Calculated properties

r²SCAN run on Cs₂BeSiH₆ [P3m1], neutral Si vacancy finished: change in net magnetic moment per vacancy = 0.00 Bohr magnetons
GGA-PBEsol run on KBaScWO₆ (210) surface [F-43m] finished: γ_surf = 1.16 J/m²
r²SCAN run on Ba₅NiBi₃ [P6₃/mcm] finished: atomic volume = 40.7 Å³ per atom
r²SCAN run on Lu₁₄RhHfW₈O₄₈ [P2] finished: atomic volume = 11.8 Å³ per atom
r²SCAN run on Sc₆Hf₂N₇ [P-1] finished: bulk elastic modulus = 201 GPa
r2SCAN+D4 run on Bi₄PtTe₃ [R-3m] finished: modulus of rigidity = 18 GPa, elastic modulus (E) = 46 GPa
r2SCAN+rVV10 run on ordered Hg₀.₅Cd₀.₅ [P6₃/mmc] finished: bulk elastic modulus = 48 GPa
r²SCAN run on Ni3Pt2 [P-1] finished: modulus of rigidity = 86 GPa, elastic modulus (E) = 229 GPa
GGA-PBEsol run on Th₃Pd₂₀Ge₆ [Fm-3m] finished: enthalpy of formation = -0.70 eV per atom
r2SCAN+rVV10 run on Li₂AuGeTe₄ [I-42m] finished: atomic volume = 29.4 Å³ per atom
r²SCAN run on ordered Hg₀.₂₅Cd₀.₇₅O [Cmmm], neutral Cd vacancy, Cd-rich limit finished: ΔEf = 3.18 eV
G0W0 with spin-orbit coupling run on InGa2AlO6 [Pna21] finished: calculated electronic band gap = 4.98 eV
HSE run on chopinite Mg3(PO4)2 [P21/c] finished: enthalpy of formation = -2.74 eV per atom [experimental value: formation enthalpy -3780.7 kJ/mol (298 K)]
LDA run on Rb₂BaSiO₄ (110) surface [C2/m] finished: γ_surf = 0.51 J/m²
r²SCAN run on HgSb₂O₆ [P-31m] finished: calculated electronic band gap = 1.18 eV
the study of a defect in HSE06 (with r2SCAN's lattice and size correction) run on AgAu2Sc2InO6 [C2/m], O vacancy finished: HSE06-calculated depth of the deepest oxygen vacancy defect level, measured from the nearer of the VBM and CBM = 0.09 eV
r2SCAN+rVV10 run on SiNF [R3m], (10-17) surface (remark: may be polar) finished: γ_surf = 1.97 J/m²
r²SCAN run on La2Ta2O7Br2 [P42/m] finished: calculated minimum direct band gap = 2.79 eV
HSE run on In2Ga7AlAs10 [P1] finished: calculated minimum direct band gap = 1.32 eV
r2SCAN+rVV10 run on K₂Ba₅F₁₂ [R-3m] finished: net magnetic moment μ = 0.00 μ_B/atom
r2SCAN+U+rVV10 run on NaCrF₆ [P-1] finished: enthalpy of formation = -2.54 eV per atom
r²SCAN run on Na₃GaSiO₅ [Pna2₁] finished: atomic volume = 12.9 Å³ per atom
r²SCAN run on Dy₂Ir₃Ga₉ [Cmcm] finished: atomic volume = 16.4 Å³ per atom
HSE run on KCuHfS3 [Cmcm] finished: calculated electronic band gap = 1.69 eV [experimental value: band gap 1.7 eV (powder, diffuse reflectance)]
r2SCAN+rVV10 run on HgGa₂SnP₄ [I-4] finished: modulus of rigidity = 44 GPa, elastic modulus (E) = 111 GPa
r2SCAN+D4 run on LiOH·H2O [Ima2] finished: net magnetic moment μ = 0.00 μ_B/atom
HSE run on LiGaO₂ (lithium gallate) [Pnma] finished: calculated minimum direct band gap = 4.97 eV [experimental value: LiGaO2 (orthorhombic, Pna21): band gap 5.6 eV]
r²SCAN run on Zn₂NiO₄ (001) surface [P4₁22], non-spin-polarized finished: γ_surf = 1.34 J/m²
r2SCAN+rVV10 run on ordered W₀.₅Mo₀.₅O₃ (100) surface [P2₁/m] finished: ionisation potential from a semi-local functional = 8.73 eV, semi-local DFT electron affinity (EA) = 7.11 eV
r²SCAN run on Cs₃Na₂Ti₈O₁₈ [Pm] finished: enthalpy of formation = -2.99 eV per atom
r2SCAN+rVV10 run on Li₃VO₄ (lithium orthovanadate) [P-43m] finished: crystallographic density Dx = 2.73 g/cm^3, formation energy with respect to competing phases = 25 meV atom⁻¹, cohesive energy of the solid = 5.20 eV per atom
r²SCAN run on NaTbS2 [Fd-3m] finished: ionisation energy of a hydrogen-like donor = 51.45 meV, donor Bohr radius = 10.7 angstrom, static dielectric constant for point-charge screening = 13.2